First-principles data

Compound  Symmetry  Case  Functional  Remark  Result  expt.
Hf4ZrN4  I4/m  (001) slab  r²SCAN  on (001), O next to Hf, H to Hf and Zr  r2SCAN energy of H2O fragments coadsorbed on neighboring sites -2.53 eV  -
Zr4BN3  Pm-3m  (100) slab  the study of adsorption in HSE06+D4 (starting from r2SCAN's structures)  -  hydrogen adsorption energy E_ads at the HSE06-D4 level -0.48 eV  -
Sm2MgSe4  Fd-3m  -  the study of doping limits (r2SCAN, against HSE06's band edges)  -  CBM energy minus n-type Fermi-level pinning energy -0.80 eV; p-type pinning energy relative to the VBM 0.57 eV; minimum of the electron and hole doping limits -0.80 eV  -
Ag2HgGeTe2S2  C2  -  G0W0 with spin-orbit coupling  -  theoretical bandgap energy 0.72 eV  -
dimagnesium carbide  Fm-3m  Ag_{i}  a hydrogen-like model (on r2SCAN's band mass)  a hydrogen-like estimate  EC − ED 0.02 eV; deepest defect energy level (above the VBM or below the CBM, whichever is closer) 0.02 eV  -
PbHfO3  R-3  -  r2SCAN+rVV10  -  enthalpy of formation -2.75 eV per atom  -
Lu7Nb8CrC16  P-1  -  PBEsol  -  theoretical bandgap energy 0.00 eV  -
silver gallium telluride  I-42d  -  QSGW with the vertex  -  bandgap Eg (QSGW + vertex) 1.37 eV; minimum direct band gap from QSGW with vertex corrections 1.37 eV  band gap = 1.32 eV, band gap = 1.32 eV (chalcopyrite, direct)
CuCdAlTe3  Cc  -  r²SCAN  -  volume per atom 29.7 Å^3/atom  -
silver(II) oxide  P21/c  (011) slab  r²SCAN  -  specific surface energy 0.97 J m⁻²  -
MnPd5Si  P4/mmm  (100) slab  r²SCAN  -  specific surface energy 1.65 J m⁻²  -
Hf3Zr2N4  C2/m  S_{i}  r²SCAN  -  Eb of one added S atom 1.57 eV; ΔV_rel(S_i) 12.3 Å^3; difference in total cell magnetic moment (with minus without one interstitial S atom) 0.00 μB  -
Sc4SnN3  P63/mmc  -  r²SCAN  -  elongation of the Wulff shape 1.35; flatness of the equilibrium crystal shape 1; fraction of the Wulff shape covered by the predominant {hkl} family 50 %; ⟨γ⟩_Wulff 1.643 J m⁻²; energy of formation of a 5 nm nanocrystal -1.618 eV per atom; particle sphericity from the Wulff construction 0.93  -
LaNb2Ge2  I4/mmm  (001) slab  r²SCAN  on (001), next to Ge, La and Nb  r2SCAN energy of N2 fragments coadsorbed on neighboring sites -1.84 eV  -
wallisite TlPbCuAs2S5  -  -  r²SCAN  -  net magnetic moment μ 0.00 Bohr magnetons per atom  -
CaAs2P  P-1  -  r²SCAN  -  volume per atom 22.4 Å^3/atom  -
Nd2Pt2O7  Fd-3m  -  r2SCAN+rVV10  -  enthalpy of formation -2.18 eV per atom  -
Hg8Cd7PtO16  C2/m  (010) slab  r²SCAN  -  specific surface energy 0.62 J m⁻²  -
Ag2GaAlO4  P2/c  (12-3) slab  r²SCAN  -  specific surface energy 1.16 J m⁻²  -
SnSb2Te4  R-3m  -  vdW-DF3-opt2  -  net magnetic moment μ 0.00 Bohr magnetons per atom  -
La2OS2  P21/c  (100) slab  r²SCAN  -  specific surface energy 0.80 J m⁻²  -
Th5C4  R-3m  (0001) surface  r²SCAN  -  specific surface energy 0.72 J m⁻²  -
Sc3CrO6  R-3  -  r²SCAN  -  elongation of the Wulff shape 1; flatness of the equilibrium crystal shape 1.06; ⟨γ⟩_Wulff 1.553 J m⁻²; energy of formation of a 5 nm nanocrystal -3.364 eV per atom; particle sphericity from the Wulff construction 0.92  -
CuAu-ordered Ga2AsP  P-4m2  -  r²SCAN  -  static dielectric constant for point-charge screening 12.3  -
Cu2Al2SeS3  C2  -  HSE06  -  volume per atom 19.4 Å^3/atom  -
Sr2Ca2In2N  I41/amd  -  r²SCAN  -  ρ 4.30 g cm⁻³; decomposition energy (negative if stable) 10 meV/atom; cohesion energy 3.19 eV per atom; DOS at the Fermi level 0.31 per eV per atom  -
barium zincate  P3121  Ag_{i}  r²SCAN  -  Eb of one added Ag atom -2.74 eV; ΔV_rel(Ag_i) 18.4 Å^3; difference in total cell magnetic moment (with minus without one interstitial Ag atom) 0.00 μB  -
CdAs2  I4122  -  HSE06  -  theoretical lowest direct bandgap 1.50 eV; ρ 5.69 g cm⁻³; decomposition energy (negative if stable) 6 meV/atom  density = 5.8 g/cm³ (tetragonal)
Ba2Rh12Sb7  P-6  -  r²SCAN  -  square root of the Fermi-surface average of v_F² 1.52 10⁵ m/s; ωp (E ∥ a) 1.35 eV; ωp,b 1.35 eV; ωp,c 1.89 eV  -
Pb2CdO2Cl2  C2/m  -  r2SCAN+rVV10  -  theoretical bandgap energy 2.73 eV  -
La16Cu15ZnSb32  I-42m  -  r²SCAN  -  theoretical bandgap energy 0.00 eV  -
LaAsOS2  P4/nmm  -  HSE06  -  theoretical lowest direct bandgap 0.81 eV; theoretical Eg^SOC 0.74 eV  -